DFT results

Compound & Symmetry & Case & Theory & Remark & Result & experiment \\
\hline
Ga2IrLa & Cmcm, no. 63 & - & vdW-DF-C09 & - & density of states N(E) averaged over approximately E_F ± 0.2 eV 0.670 states/eV per atom & - \\
NiPt6Os & P4/mmm, no. 123 & - & PET-OMat-S (machine-learned potential) & - & stiffness matrix element C44 104.7 GPa; VRH Poisson's ratio 0.348; longitudinal wave velocity of the polycrystalline aggregate 4.245 km/s; polycrystalline transverse sound velocity 2.051 km/s; Debye temperature Θ_D from the average sound velocity 279.1 K & - \\
C6H4BCl3N2Te & C2/m & - & v2-sregTM & - & computed direct gap E_g,dir 1.347 eV & - \\
Mn8VW3 & P3m1, no. 156 & - & DFT-r2SCAN & - & crystallographic density D_x 12.01 g/cm³; average nearest-neighbor distance 2.423 Å; cell parameter a 4.666 Å; unit-cell parameter c 7.640 Å; ⟨d⟩ from the V site to its 16 NNs 2.756 Å & - \\
δ′-dititanium nitride & - & +1.5% equibiaxial strain in (110) & v2-sregTM & - & computed bandgap 0.00 eV & - \\
Hg3CdS2TeSe & Amm2, no. 38 & - & PET-OMAD-S (machine-learned potential) & - & volume per atom 28.3 A^3/atom & - \\
C14H30Cl2N4O8 & P1, no. 1 & external pressure of 3 GPa & rVV10 & - & cell parameter a 6.487 Å; lattice parameter b 8.180 Å; unit-cell parameter c 8.283 Å; crystallographic density D_x 1.756 g/cm³; average nearest-neighbor distance 1.162 Å; shortest Cl nearest-neighbour distance 1.462 Å & C14H30Cl2N4O8 (P1): a = 6.733, b = 8.652, c = 8.876 Å (single crystal, 298 K, single-crystal XRD, on the paper's own axes) \\
HfIrCuIn & F-43m & - & DFT-r2SCAN & - & density of states N(E) averaged over approximately E_F ± 0.2 eV 0.555 states/eV per atom; avg. Fermi velocity v_F 4.757 10⁵ m/s; Hill-averaged shear modulus G_H 46.08 GPa; polycrystalline Young's modulus (Hill) 127.1 GPa; stiffness matrix element C11 201.9 GPa; stiffness matrix element C12 162.6 GPa & - \\
potassium thioarsenate & I-43m, no. 217 & - & DFT-PBEsol & without LO-TO splitting & maximum zone-center phonon frequency (no LO-TO splitting) 378 cm-1 & - \\
La2Ba2O5 & P2_1/c, no. 14 & under biaxial strain of +1.5% in the (001) plane, other dimensions fixed & DFT-HSE06 & - & computed direct gap E_g,dir 5.247 eV & - \\
MAX-phase niobium gallium carbide & - & +1% [0001] uniaxial strain, lateral dimensions fixed & DFT-HSE06 & - & density of states N(E) averaged over approximately E_F ± 0.2 eV 0.334 states/eV per atom; strain energy per atom 1.327 meV/atom; uniaxial stress (+ tensile, − compressive) 3.088 GPa & - \\
Al3Rh5 & Cmmm, no. 65 & under biaxial strain of +1% in the (001) plane, other dimensions fixed & DFT-PBEsol & - & density of states N(E) averaged over approximately E_F ± 0.2 eV 0.660 states/eV per atom; strain energy per atom 3.883 meV/atom; mean in-plane normal stress in the tension-positive convention 4.750 GPa & - \\
IrMo2Ge2 & P4/mbm, no. 127 & - & MACE-MPA-0 (machine-learned potential) & - & formation energy per atom 0.05 eV per atom & - \\
Al2GaP3 & P3m1, no. 156 & - & PET-OMat-S (machine-learned potential) & - & formation energy per atom -0.56 eV per atom & - \\
BaBi2 & C2/m & - & DFT-HSE06 & - & volume per atom 39.6 A^3/atom & - \\
SnTe2 & P-6m2 & - & r²SCAN+rVV10 & - & volume per atom 31.0 A^3/atom & - \\
ZrCa2S2Se2 & I4/mmm, no. 139 & - & DFT-r2SCAN & - & formation energy per atom -1.88 eV per atom & - \\
Fe5Pt2 & C2/m & - & DFT-r2SCAN & doubtful: it includes the strain energy of another functional's geometry & formation energy per atom -0.14 eV per atom & - \\
Cd2PbSe2Te & P3m1 & - & DFT-PBEsol & - & formation energy per atom -0.38 eV per atom & - \\
GeSi5 & C222, no. 21 & +1.5% equibiaxial strain in (001) & DFT-HSE06 & - & largest Ge–ligand distance in the first coordination shell 2.408 Å; perpendicular strain ε_⊥ along the (001) normal -1.099 % & - \\
AgGaSe2 & Aem2 & - & DFT-r2SCAN & - & energy per atom referenced to the I-42d atomic arrangement 47.77 meV/atom & - \\
Sc2ZnO & R-3m, no. 166 & - & DFT-HSE06 & - & bulk modulus B 107 GPa & - \\
Mn4PtFe4 & I4/mmm, no. 139 & - & DFT-r2SCAN & - & cell parameter a 8.084 Å; unit-cell parameter c 3.847 Å; crystallographic density D_x 8.430 g/cm³; average nearest-neighbor distance 2.624 Å & - \\
B6As5Sb & Cm & - & GLLB-SC & - & hole effective mass (harmonic mean over directions) 0.242 m_e & - \\